Zr4VO3N2 [R-3m]
functional: GGA-PBEsol
atomic volume: 11 Å^3/atom

Ge2LaPt [Cmcm, #63], +2.4% uniaxial strain along [010]
functional: GGA-PBEsol
atomic volume: 21 Å^3/atom

Cd5MgTe7Zn [R3m, #160], +1% uniaxial strain along [11-20]
functional: GGA-PBEsol
atomic volume: 33 Å^3/atom

Nb2O6Sr [P-31m, #162], -0.8% biaxial strain in the (0001) plane
functional: SevenNet-0 (machine-learned potential)
atomic volume: 15 Å^3/atom
experiment: unstrained Nb2O6Sr (P21/c): volume = 13.18 Å³/atom (diffraction)